Calculated properties

Q: What does HSE06 hybrid DFT give for Y₂O₂(CO₃) (yttrium oxycarbonate) in C2/c?
A: The computed band gap is 6.2 eV.

Task: estimate the r2SCAN meta-GGA result for TaNb₂Ga₂C₂ in P6₃/mmc.
Answer: density 8.77 g/cm³, energy above competing phases 22 meV/atom, cohesive energy 6.50 eV/atom and states at Fermi level 0.29 per eV per atom

Q: What does an optimally tuned hybrid with spin-orbit coupling give for SnOF₂ in Pnma?
A: The computed band gap is 5.8 eV.

Task: estimate the GGA-PBEsol result for PtCuAl2 in Fm-3m.
Answer: density 9.53 g/cm³ and states at Fermi level 0.22 per eV per atom

Q: What does G0W0 with spin-orbit coupling give for CsAg₂VSe₃S in Ama2?
A: The computed band gap is 2.0 eV.

Q: What does r²SCAN+rVV10 give for Rb₇BaSbTe₃ in Immm?
A: The volume is 51 Å³/atom.

Task: estimate the r2SCAN meta-GGA result for CuRu2O6 in P321.
Answer: formation energy -1.0 eV/atom

Task: estimate the r²SCAN+U ΔSCF, scaled to measurement result for CaLu2O4 in Pnma.
Answer: estimated energy of Ce³⁺'s lowest 4f-5d absorption 2.87 eV

When LaNi5 (phase not stated) is measured, the work function is 3.47 eV (1200 to 1450 K, thermionic, at maximum emission current, thermionic emission).
Q: What does r2SCAN meta-GGA give for the (11-20) CaCu5-type lanthanum pentanickel surface in P6/mmm?
A: The work function is 3.7 eV.

Task: estimate the r2SCAN meta-GGA result for CaCu5-type ThCo₅.
Answer: spin polarisation of the current, negative for the minority spin 45 %, lowest plasma frequency of any direction 3.02 eV, highest plasma frequency of any direction 3.81 eV, resistivity times mean free path 15.8 10⁻¹⁶ Ω m², resistivity times mean free path, along the best axis 12.8 10⁻¹⁶ Ω m² and resistivity times mean free path, along the worst axis 18.0 10⁻¹⁶ Ω m²

Q: What does r2SCAN meta-GGA give for the (010) surface of ScZr3N5 in Cm?
A: The surface energy is 2.4 J/m2.

Task: estimate the r2SCAN meta-GGA result for Nb2CP in P63/mmc.
Answer: shear modulus 148 GPa and Young's modulus 366 GPa

In the lab, NaMnGe2O6 (C2/c) shows an ordered moment of 1.92 μB (for Mn, 3 K, neutron powder diffraction).
Task: estimate the HSE06 hybrid DFT result for pyroxene NaMnGe₂O₆ (remark: the magnetic order is undecided).
Answer: largest atomic moment 3.32 μB, magnetisation 0.40 T and lead of parallel spins over the best other order 0.0 meV per magnetic atom

Q: What does r²SCAN+rVV10 give for CuAlCOCl₄ in P-1?
A: The density is 2.39 g/cm³, the energy above competing phases is 134 meV/atom and the cohesive energy is 4.23 eV/atom.

Q: What does the study of doping limits (r²SCAN, against HSE06's band edges) give for TiSi17N24 in Pm?
A: The p-type doping limit above the valence-band top is -0.10 eV.

Task: estimate the r2SCAN meta-GGA result for YZrAsS in P4/nmm.
Answer: volume 21 Å³/atom

Task: estimate the GGA-PBEsol result for LaTi3TaN5 in Pmmn.
Answer: formation energy -1.7 eV/atom

Task: estimate the r2SCAN meta-GGA result for the (101) ScNiGe surface in Pnma.
Answer: adsorption energy of whole CH4 in r2SCAN -0.24 eV

Task: estimate the r2SCAN meta-GGA result for Ba₂Ta₇O₉S in P4/nmm.
Answer: shear modulus 97 GPa and Young's modulus 242 GPa

Task: estimate the B3LYP result for TlCu₁₂Al₁₁Te₁₂S₁₂ in P1.
Answer: formation energy -0.7 eV/atom

Q: What does r2SCAN meta-GGA give for Na₂Mn₁₃Ge₃ in I4/mmm?
A: The bulk modulus is 56 GPa.

Task: estimate the r2SCAN meta-GGA result for CaCo3O6 in Cmcm (remark: the magnetic order is undecided).
Answer: largest atomic moment 0.25 μB, magnetisation 0.00 T, size of the spin polarisation at Fermi level 0.00 % and lead of parallel spins over the best other order -1 meV per magnetic atom

Task: estimate the r2SCAN meta-GGA result for LiGdSi₂N₄ in I-4.
Answer: volume 11 Å³/atom

Task: estimate the r²SCAN, harmonic result for CaBe2N2 in P4/mbm.
Answer: lowest optical phonon at Γ (negative if imaginary) by r2SCAN 75 cm⁻¹, highest phonon at Γ without the LO shift by r2SCAN 1122 cm⁻¹, lowest phonon among the waves that double the cell (negative if imaginary) by r2SCAN 30 cm⁻¹, most imaginary phonon (negative, or 0 if there is none) by r2SCAN 0 cm⁻¹, top of the phonon spectrum by r2SCAN 1188 cm⁻¹ and mean phonon frequency by r2SCAN 530 cm⁻¹